Calculated properties

Q: What does r2SCAN meta-GGA give for KNbO3 (Amm2)?
A: The volume is 13.0 Å³ per atom.
When KNbO3 (Amm2) is measured, the volume is 12.94 Å³/atom (diffraction).

Q: What does r2SCAN meta-GGA give for LaPd₃Sn (Imma, No. 74)?
A: The volume is 21.1 Å³ per atom.

Task: estimate the r2SCAN meta-GGA result for AlSiO₃ (P-31m, No. 162).
Answer: volume 10.7 Å³ per atom

Task: estimate the rVV10 result for Bi2STeI2 (Pm).
Answer: volume 37.1 Å³ per atom